AM05 run on BaCaZr2O6 in Imm2 finished: calculated smallest direct gap = 3.685 eV
r2SCAN meta-GGA run on Mg3ZnCd2Te6 in Cm finished: calculated smallest direct gap = 1.859 eV
HSE06@PBE run on CsCl-type CsAu in Pm-3m finished: calculated smallest direct gap = 1.974 eV
HSEsol run on CsCl-type potassium iodide(110) surface, slab thickness = 6.1 Å finished: calculated smallest direct gap = 4.052 eV [experiment: bulk KI (Fm-3m): band gap = 6.3 eV (direct)]
HSE06 hybrid DFT run on MgZnO2 in P4/mmm, (110) surface, 8.5 Å film finished: calculated smallest direct gap = 4.286 eV [experiment: MgZnO2 (alloy, P63mc): band gap = 4.5 eV (film)]
HSE06@PBE run on t-zirconium oxide(100) surface, slab thickness = 9.0 Å finished: calculated smallest direct gap = 4.979 eV [experiment: ZrO2 (tetragonal, P42/nmc): smallest direct gap = 5.87 eV (film, nanostructure, 5 nm layers in Al2O3 nanolaminate, Al2O3 absorption subtracted, optical transmission and reflection)]
HSE06@PBE run on ordered Si0.5Sn0.5(0001) surface in R-3m, d_slab = 6.9 Å, hydrogen termination finished: calculated smallest direct gap = 1.361 eV
r2SCAN meta-GGA run on hexagonal-diamond germanium(11-20) surface in P6_3/mmc, d_slab = 8.0 Å, hydrogen termination finished: calculated smallest direct gap = 1.975 eV
PBE+D2 run on rock-salt magnesia finished: calculated smallest direct gap = 4.731 eV [experiment: band gap = 7.7 eV (rock salt)]
rev-vdW-DF2 run on InGaSSe in P6_3mc finished: calculated smallest direct gap = 0.649 eV
HSE06 hybrid DFT run on HgTiN2 in P3m1, (11-20) surface, 5.1 Å film finished: calculated smallest direct gap = 2.557 eV
DFT (PBEsol) run on In3GaTe4 in I-42m, (100) surface, 4.1 Å film finished: calculated smallest direct gap = 0.651 eV